Computed values

PbRu2ZrO6 (P4/mmm, no. 123)
functional: rVV10
magnetization M: 0.12 Bohr magnetons per atom

NaLaRu2O6 (Amm2, no. 38), +1% (001) biaxial strain
functional: PBEsol
magnetization M: 0.10 Bohr magnetons per atom

MnTi2O4 (Fd-3m)
functional: PBEsol
magnetization M: 0.53 Bohr magnetons per atom

LiMnPO4 (Pnma), -3% uniaxial strain along [001]
functional: r2SCAN
remark: not the ground state
magnetization M: 0.71 Bohr magnetons per atom

CoPtPdNi (Pm)
functional: PBEsol
magnetization M: 0.82 Bohr magnetons per atom

CoNi2Si (Fm-3m, no. 225)
functional: PBEsol
magnetization M: 0.32 Bohr magnetons per atom

CoPt2Ni (Pmmm, no. 47), +3% (100) biaxial strain
functional: PBEsol
magnetization M: 0.81 Bohr magnetons per atom

LaMn2Ge2 (I4/mmm, no. 139)
functional: rSCAN
magnetization M: 1.30 Bohr magnetons per atom
measured: saturation moment per atom 0.624 μB (single crystal, 10 K, SQUID magnetometry)

BaMnSTe (Pmm2)
functional: PBE
magnetization M: 1.24 Bohr magnetons per atom

Sr2MnTi2O7 (P-421m, no. 113)
functional: r2SCAN
magnetization M: 0.00 Bohr magnetons per atom

Cu2Co3Ni3 (P-4m2)
functional: PBE
magnetization M: 0.85 Bohr magnetons per atom

Mo4GaSe4S4 (Cm, no. 8), -2.25% [001] uniaxial strain, lateral dimensions fixed
functional: PBEsol
magnetization M: 0.06 Bohr magnetons per atom

Mn2NiCuSb2 (R3m), +1.6% uniaxial strain along [0001], other dimensions held
functional: PBE
magnetization M: 1.46 Bohr magnetons per atom

Fe2Ni (I4/mmm), at 4.5 GPa
functional: PBEsol
magnetization M: 1.75 Bohr magnetons per atom

Fe3Co2Pd (P4/mmm), on the lattice of Fe3Co2Ni
functional: PBE
magnetization M: 1.99 Bohr magnetons per atom

Fe2CoNi (Cm, no. 8), at 10 GPa
functional: WC
magnetization M: 1.78 Bohr magnetons per atom